{"formula": "zinc nickel oxide (ZnNi4O5)", "sg": "No. 12", "xc": "r²SCAN+U", "average volume per atom [Å³/atom]": 9.3}
{"formula": "ilmenite-type AsLiO3", "sg": "No. 148", "case": "temperature: 300", "xc": "HSE06+D3", "largest principal value of the lattice thermal conductivity tensor at 300 K (HSE06, phonon BTE) [W/m·K]": 33.12, "average isotopically pure lattice thermal conductivity at 300 K (BTE, HSE06) [W/m·K]": 25.36, "relative weight of the four-phonon channel in the scattering of phonons that carry heat, from HSE06-based Boltzmann transport at 300 K [%]": 5.9, "phonon mean free path at 50% cumulative lattice thermal conductivity at 300 K (BTE, HSE06) [nm]": 61.3, "κ_lat (a axis, 300 K, HSE06 BTE) [W/m·K]": 33.12, "HSE06 phonon thermal conductivity in the b direction at 300 K from Boltzmann transport theory [W/m·K]": 33.12}
{"formula": "barium bismuth oxide (Ba2BiO4)", "sg": "No. 139", "xc": "Meep, on r²SCAN", "dense-line contrast of the mask [%]": 100, "mask's best-focus shift between two pitches [nm]": 11.0}
{"formula": "Sr4ZnIr3O12", "sg": "P-1", "xc": "time-dependent r²SCAN", "main EELS peak energy (TDDFT) [eV]": 32.0}
{"formula": "silver magnesium aluminum telluride (AgMg2AlTe4)", "sg": "No. 121", "xc": "ensemble Monte Carlo (on r²SCAN's valleys corrected by HSE06)", "(v_peak − v_d(2E_peak))/v_peak for electrons [%]": 24, "peak drift velocity v_p of electrons [10⁷ cm/s]": 1.40, "applied field needed to bring electrons to 90% of their highest drift velocity [kV/cm]": 23, "Monte Carlo electron mobility along the field [cm2/V·s]": 760, "threshold field E_th for peak electron velocity [kV/cm]": 32, "average energy per electron in an electric field of 20 kV/cm [eV]": 0.076}
{"formula": "intermetallic Y4NiAg", "sg": "No. 216", "xc": "G₀W₀@r²SCAN", "τ_e at 2 eV (G₀W₀) [fs]": 3.73, "G0W0 electron inelastic mean free path at 2 eV [nm]": 0.3, "G0W0 electron inelastic mean free path at 5 eV [nm]": 0.1, "G0W0 hole lifetime at 2 eV [fs]": 5.2, "hole IMFP at 2 eV (G0W0) [nm]": 0.3}
{"formula": "OsAs4", "sg": "C2/m", "xc": "r²SCAN with spin-orbit coupling", "E_inv (r2SCAN, negative for inverted bands) [eV]": 0.04}
{"formula": "intermetallic Sc3MgAg4", "sg": "No. 139", "case": "no spin", "xc": "r2SCAN", "enthalpy of formation [eV atom⁻¹]": -0.26}
{"formula": "Ruddlesden-Popper Ca3O7Ti2", "xc": "r2SCAN", "magnetic moment per atom [μB per atom]": 0.00}
{"formula": "bismuth indium sulfide (BiIn3S6)", "sg": "No. 11", "xc": "HSE06", "calculated E_g (direct) [eV]": 2.38, "calculated fundamental gap including spin–orbit effects [eV]": 1.97}
{"formula": "AsCeFO4", "sg": "No. 62", "xc": "BSE on r²SCAN", "linear dichroism in O K-edge XAS [Mb]": 2.10, "energy of the first O K-edge peak below the conduction band minimum (BSE) [eV]": 1.3}
{"formula": "wurtsalt N2ZnZr", "xc": "r2SCAN", "ion-clamped dielectric constant (r²SCAN)": 7.95}
{"formula": "lanthanum scandium platinum germanide (LaScPt2Ge2)", "sg": "No. 164", "xc": "r2SCAN", "enthalpy of formation [eV atom⁻¹]": -1.20}
{"formula": "Co3Nb2Si Laves phase", "xc": "r2SCAN", "average volume per atom [Å³/atom]": 12.6}
{"formula": "Ag2CdS3SeSi", "sg": "No. 7", "xc": "HSE06 with spin-orbit coupling", "HSE06 direct–fundamental gap difference including SOC [eV]": 0.08, "SOC-induced band gap narrowing (HSE06) [eV]": 0.01}
{"formula": "BHo4S3", "sg": "No. 65", "xc": "r2SCAN", "r2SCAN λ⟨ω²⟩ with spin-orbit correction where applied [meV²]": 234, "logarithmic average phonon frequency ω_log in r2SCAN, including any spin-orbit correction [meV]": 20.3}
{"formula": "double perovskite AlO6Sr2Ta", "xc": "MPB, on r²SCAN with the gap of HSE06", "minimum wavelength for anomalous GVD in a waveguide [nm]": 589}
{"formula": "lead palladium oxide (PbPd2O4)", "sg": "No. 88", "case": "(101) face", "xc": "r2SCAN", "specific surface energy [J m⁻²]": 1.11}
{"formula": "yttrium iridium oxide (YIr2O6)", "sg": "No. 162", "case": "(0001) face", "xc": "r2SCAN", "VBM depth below vacuum [eV]": 5.86}
{"formula": "ErFe3(BO3)4", "sg": "R32", "xc": "r²SCAN+U", "mass per unit volume [g/cm^3]": 4.77, "energy relative to competing phases [meV/atom]": 23}
{"formula": "N2SSc3", "sg": "No. 164", "xc": "r²SCAN+rVV10", "mass per unit volume [g/cm^3]": 4.09, "energy relative to competing phases [meV/atom]": 27, "atomisation energy per atom [eV atom⁻¹]": 6.42, "total density of states (TDOS) at E_F [per eV per atom]": 0.20}
{"formula": "calcite-type BInO3", "xc": "r2SCAN", "mass per unit volume [g/cm^3]": 5.50, "energy relative to competing phases [meV/atom]": -90, "atomisation energy per atom [eV atom⁻¹]": 5.68}
{"formula": "Ge4Se3S", "sg": "Pmn21", "experimental value": "GeS0.25Se0.75 (alloy, Pnma): band gap = 1.27 eV (nanostructure, diffuse reflectance)", "xc": "G0W0 with spin-orbit coupling", "calculated energy band gap [eV]": 1.09}
{"formula": "Rb2ZrTe3", "sg": "P21/c", "xc": "r²SCAN+rVV10", "mass per unit volume [g/cm^3]": 4.70, "energy relative to competing phases [meV/atom]": -30, "atomisation energy per atom [eV atom⁻¹]": 3.75}